Calculated properties

formula & symmetry & theory & remark & result & expt. \\
\hline
HfBa₃O₅ & P4/ncc, #130 & r2SCAN meta-GGA & - & magnetic moment per atom 0.0 μB per atom & - \\
Nd₈PoO₃₁As₇F & P1, #1 & r2SCAN meta-GGA & 4f levels left out & calculated direct band gap 4.50 eV & - \\
Hf₂ThSe₆ & P3̄1m, #162 & r2SCAN+D4 & - & mass per unit volume 6.89 g/cc; energy relative to competing phases 73 meV/atom & - \\
Al₂Mo & Immm, #71 & r2SCAN meta-GGA & - & mass per unit volume 5.52 g/cc; energy relative to competing phases 177 meV/atom; E_coh per atom 4.46 eV atom⁻¹; Fermi-level density of states 0.61 per eV per atom & - \\
monoclinic zirconium dioxide & P2₁/c, #14 & r2SCAN meta-GGA & - & formation energy from the elements -3.7 eV atom⁻¹ & formation enthalpy = -258.5 kcal/mol (monoclinic, 298 K) \\
TaPaBaO₆ & Pna2₁, #33 & r2SCAN meta-GGA & - & high-frequency dielectric constant ε∞ 4.38; minimum optical phonon frequency at q = 0 48 1/cm; wavenumber of the highest vibrational mode at the Brillouin zone center with TO–LO splitting 836 1/cm & - \\
Bi₂Na₂Cs₂TeS₃ & Pc, #7 & r2SCAN+rVV10 & - & magnetic moment per atom 0.0 μB per atom & - \\
ScKO₂ & R3̄m, #166 & G0W0 from r2SCAN & - & calculated G₀W₀ gap 6.31 eV & - \\
Nb₈CuSi₂S₁₆F₆ & P3m1, #156 & vdW-DF3-opt2 & - & magnetic moment per atom 0.0 μB per atom & - \\
Nb₃Ta₃Ti₂₆N₃₂ & R3m, #160 & r2SCAN meta-GGA & - & formation energy from the elements -1.8 eV atom⁻¹ & - \\
tantalum mononitride & Amm2, #38 & r2SCAN meta-GGA & - & formation energy from the elements -1.3 eV atom⁻¹ & TaN (phase not stated): formation enthalpy = -252.3 kJ/mol, or -1.307 eV/atom (298 K) \\
germanium monotelluride & P2₁3, #198 & r2SCAN meta-GGA & - & shear elastic modulus 21 GPa; modulus of elasticity 44 GPa & GeTe (R3m): shear modulus = 23.4 GPa (ultrasonic pulse-echo time of flight), Young's modulus = 50.9 GPa (resonant ultrasound spectroscopy at room temperature) \\